{"formula": "Au7Zn", "sg": "Fm-3m, cubic", "xc": "r2SCAN meta-GGA", "formation energy [eV per atom]": -0.1}
{"formula": "Zr6PtBi2", "sg": "P-62m, hexagonal", "xc": "r2SCAN meta-GGA", "formation energy [eV per atom]": -0.6}
{"formula": "ScAsTe3", "sg": "P21/m", "xc": "r2SCAN+rVV10", "formation energy [eV per atom]": -0.7}
{"formula": "RbCu2I3", "sg": "Pnma, orthorhombic", "xc": "r2SCAN+rVV10", "formation energy [eV per atom]": -0.7}
{"formula": "ErPO4 (erbium(III) phosphate)", "sg": "I41/amd, tetragonal", "xc": "r2SCAN meta-GGA", "formation energy [eV per atom]": -3.3, "experimental value": "formation enthalpy -1985 kJ/mol (powder, 298 K, oxide-melt drop solution calorimetry)"}
{"formula": "Ag13Zn2", "sg": "P-1, triclinic", "xc": "r2SCAN meta-GGA", "formation energy [eV per atom]": 0.0}
{"formula": "BaGdO3", "sg": "R-3c, rhombohedral", "xc": "r2SCAN meta-GGA", "formation energy [eV per atom]": -2.9}
{"formula": "NaSr5Tl6", "sg": "Immm, orthorhombic", "xc": "r2SCAN meta-GGA", "formation energy [eV per atom]": -0.5}
{"formula": "Hf2Ni", "sg": "C2/m, monoclinic", "xc": "r2SCAN meta-GGA", "formation energy [eV per atom]": -0.3}
{"formula": "Co23Rh24AuAs24", "sg": "Pm", "xc": "r2SCAN meta-GGA", "formation energy [eV per atom]": -0.2}
{"formula": "GdCuW2O8", "sg": "P-1", "xc": "r2SCAN+U", "formation energy [eV per atom]": -2.4}
{"formula": "HfNi6Si4", "sg": "P-6m2, hexagonal", "xc": "r2SCAN meta-GGA", "formation energy [eV per atom]": -0.6}